4H-SiC, biaxially strained by +2% in the (11-20) plane, cell otherwise fixed
functional: PBEsol
min. optical phonon freq. at Γ (imag. as negative): 187.0 1/cm
orientationally averaged electronic relative permittivity εr,∞: 7.330
mean long-wavelength refractive index: 2.708
measured: unstrained SiC (4H, P63mc): electronic permittivity = 6.78 (along c), refractive index = 2.698 (at 498 nm)

InPO4 (P3121)
functional: r²SCAN
V/N: 13.7 Å^3/atom
measured: InPO4 (Cmcm): volume = 11.75 Å³/atom (diffraction)

Hf2VMoSi4 (Pmmm)
functional: TPSS
calculated band gap: 0.00 eV

Os2BSb (P21), on the lattice of Fe2BSb
functional: r²SCAN
electronic density of states near the Fermi level (within about 0.2 eV): 0.501 states/eV per atom

NiHgSi4 (P4/mmm), pressure: 6 GPa
functional: PBEsol
electronic density of states near the Fermi level (within about 0.2 eV): 0.428 states/eV per atom

SiBr4 (P21/c), +1.5% biaxial strain in the (100) plane, other dimensions held
functional: HSE06@PBE
calculated band gap: 5.34 eV

NaAg2PS4 (I-42m)
functional: PBEsol
V/N: 21.7 Å^3/atom

CoCu (P-6m2)
functional: PW91
electronic density of states near the Fermi level (within about 0.2 eV): 0.974 states/eV per atom
mean Fermi velocity ⟨vF⟩: 3.302 10⁵ m/s
spin polarization near EF: -65.28 %
largest on-site spin moment: 1.695 Bohr magnetons

Ag2CO3 (C2/c)
functional: PBE
calculated band gap: 1.48 eV
measured: Ag2CO3 (monoclinic, P21/m): band gap = 2.5 eV

Cs2NaAgF6 (Fm-3m)
functional: r²SCAN
electronic density of states near the Fermi level (within about 0.2 eV): 0.952 states/eV per atom

Co2S2O9 (Fdd2)
functional: r²SCAN
largest on-site spin moment: 1.140 Bohr magnetons

HfF2I2 (Cmmm), pressure: 1.5 GPa
functional: vdW-DF-C09
harmonic average of the effective mass of holes over crystal directions: 0.624 m_0

Li2NbO2 (C2/m)
functional: PBE
electronic density of states near the Fermi level (within about 0.4 eV): 0.195 states/eV per atom

Cr2Te3 (R-3), uniaxial strain ε = +2.4% along [0001]
functional: PBEsol
V/N: 23.2 Å^3/atom
measured: unstrained Cr2Te3 (P-31c): volume = 24.27 Å³/atom (diffraction)

ordered InSe0.5S0.5 (P63mc), pressure: 1 GPa
functional: PET-OMat-S+D3(BJ) (machine-learned potential)
min. optical phonon freq. at Γ (imag. as negative): 21.87 1/cm

WC-type MoN
functional: r²SCAN
V/N: 10.1 Å^3/atom
measured: MoN (P63mc): volume = 10.01 Å³/atom (diffraction)

ordered In0.5GaAl0.5O3 (R3)
functional: MACE-MPA-0 (machine-learned potential)
formation energy: -2.19 eV atom⁻¹

ZrMoCN (P3m1), +3% uniaxial strain along [0001]
functional: r²SCAN
V/N: 11.7 Å^3/atom

CuCl2 (P21/c)
functional: SevenNet-0 (machine-learned potential)
remark: doubtful: it includes the strain energy of another functional's geometry
formation energy: -0.49 eV atom⁻¹
measured: CuCl2 (C2/m): formation enthalpy = -220.1 kJ/mol, or -0.7604 eV/atom (298 K)

Al2B2N3As (Pmm2)
functional: PBE+D3(BJ)
calculated band gap: 0.83 eV

Hf2NbN3 (P-3m1), uniaxial strain ε = +3% along [0001]
functional: PET-OMAD-S (machine-learned potential)
V/N: 11.2 Å^3/atom

PdCu7In4 (P-3m1)
functional: PBEsol
formation energy: -0.05 eV atom⁻¹

ordered Ga0.4Al0.6P0.2Sb0.8 (R3m), +2% (0001) biaxial strain
functional: PBEsol
V/N: 27.9 Å^3/atom

Sc3CoB4 (Immm)
functional: PBE
formation energy: -0.33 eV atom⁻¹

CsCl-type MgSc
functional: r²SCAN+rVV10
V/N: 23.1 Å^3/atom

AlB2-type TiB2 (P6/mmm)
functional: r²SCAN
min. optical phonon freq. at Γ (imag. as negative): 518.7 1/cm

TiHf3C3N (R3m), +1% (0001) biaxial strain
functional: PBE
V/N: 12.0 Å^3/atom

SrCr2BiO6 (R3)
functional: PBE+U
net magnetic moment μ: 0.50 μ_B/atom

NiCoPt2 (Cmmm), +2% (010) biaxial strain
functional: PBEsol
largest Ni–ligand distance in the first coordination shell: 2.726 Å
strain perpendicular to the (010) plane: -2.378 %

cubic KCdF3 (Pm-3m)
functional: HSE06@PBE
calculated band gap: 5.01 eV

ZnSnSb2 (I-42d), +1.6% uniaxial strain along [001]
functional: PBEsol
a-axis lattice constant: 6.243 Å
c lattice constant: 12.82 Å
ρ: 5.682 g/cm^3
nearest-neighbor distance averaged over all atoms: 2.681 Å
smallest first-neighbour distance of zinc: 2.630 Å
largest Zn–ligand distance in the first coordination shell: 2.630 Å
measured: unstrained ZnSnSb2 (I-42d): a = 6.284, c = 12.556 Å (295 K, powder XRD); unstrained ZnSnSb2 (chalcopyrite, I-42d): density = 5.752 g/cm³ (X-ray)

Ti2Ru4RhAl3 (P4mm), -0.75% (110) biaxial strain
functional: PBEsol
strain perpendicular to the (110) plane: 0.552 %